Calculated properties

DFT-HSE06 predicts that tetragonal Fr₂AgCl₅ (francium silver chloride) (No. 123) (remark: doubtful: it relaxed to a cell whose proportions differ from the given one's by over 8%) has an E_form of -1.17 eV/atom.
DFT-r2SCAN predicts that tetragonal Ca₄AsBiO (No. 107) has an E_form of -1.84 eV/atom.
DFT (LDA) predicts that monoclinic RhClIBr (No. 5) (remark: doubtful: it includes the strain energy of another functional's geometry) has an E_form of -0.75 eV/atom.
optB88-vdW gives LiAg2In3O6 (C2/m) (remark: doubtful: it includes the strain energy of another functional's geometry) an E_form of -1.43 eV/atom.
TM gives trigonal MgZn₂P₂ (magnesium zinc phosphide) (No. 164) (remark: doubtful: the cell isn't fully relaxed) an E_form of -0.36 eV/atom.
DFT-PBEsol predicts that RbSnH2 (C2) has an E_form of -0.11 eV/atom.
mBEEF predicts that trigonal CsScCdBr₆ (cesium scandium cadmium bromide) (No. 149) has an E_form of -1.75 eV/atom.
DFT-HSE06 predicts that monoclinic Sb₂Te₃ (No. 11) has an E_form of -0.10 eV/atom. As measured, Sb2Te3 (rhombohedral, R-3m) has a formation enthalpy of -56.5 kJ/mol, or -0.117 eV/atom (298 K).
DFT-r2SCAN predicts that tetragonal YZnSi (yttrium zinc silicide) (No. 109) has an E_form of -0.72 eV/atom.
DFT-r2SCAN gives rhombohedral KZn₂Cd₂As₃ (potassium zinc cadmium arsenide) (No. 166) an E_form of -0.32 eV/atom.
DFT-r2SCAN predicts that KLaS2 (P63/mmc) has an E_form of -2.21 eV/atom.
RPA@r²SCAN predicts that IrAl (P4/mmm) has an E_form of -0.99 eV/atom. Experimentally, IrAl (Pm-3m) has a formation enthalpy of -185.5 kJ/mol (powder, direct synthesis calorimetry).
MACE-MPA-0 (machine-learned potential) gives TaVAl (Imma) an E_form of -0.21 eV/atom.
rMS-RPBEl gives rhombohedral Cd₃ZnS₄ (cadmium zinc sulfide) (No. 160) (remark: doubtful: it includes the strain energy of another functional's geometry) an E_form of -0.56 eV/atom.
MACE-MPA-0 (machine-learned potential) gives tetragonal Ti-W-Nb-Ru compound Ti₂WNbRu₄ (No. 123) an E_form of -0.35 eV/atom.
MACE-MPA-0 (machine-learned potential) predicts that orthorhombic Mo-Ru-Al compound Mo₂RuAl (No. 71) has an E_form of -0.29 eV/atom.
optB88-vdW predicts that Sn2S3 (P-3m1) (remark: doubtful: it includes the strain energy of another functional's geometry) has an E_form of -0.53 eV/atom. Experiment gives Sn2S3 (Pnma) a formation enthalpy of -63 kcal/mol (298 K).
PET-OMat-S (machine-learned potential) predicts that Ba2Au2Zn (Immm) has an E_form of -0.56 eV/atom.
r²SCAN+D3(BJ)-ATM gives RbKNaTaSe4 (I-4) an E_form of -1.25 eV/atom.
AM05 predicts that hexagonal Sr-Au-Ag compound SrAu₃Ag₂ (No. 191) has an E_form of -0.34 eV/atom.
MS1 predicts that orthorhombic ZrNb₂C₂ (zirconium niobium carbide) (No. 71) has an E_form of -0.67 eV/atom.
DFT (LDA) gives tetragonal Sc-Zr-Rh compound ScZrRh₂ (No. 123) an E_form of -0.90 eV/atom.
MS1 predicts that hexagonal Lu-Pd-Sn compound LuPdSn (No. 189) (remark: doubtful: it includes the strain energy of another functional's geometry) has an E_form of -1.00 eV/atom.
r²SCAN+SOC predicts that hexagonal Hf-Zn-In compound HfZnIn (No. 194) has an E_form of -0.22 eV/atom.